We ran DFT-PBEsol on antiperovskite MgNi₃C and found that its Ni spin magnetic moment ms is 0.00 μ_B.

In experiments on NiF2 (P42/mnm), the ordered moment is 1.99 μB (for Ni, at a low temperature). When rutile NiF₂ is calculated with r2SCAN+U, the Ni spin magnetic moment ms is 1.75 μ_B.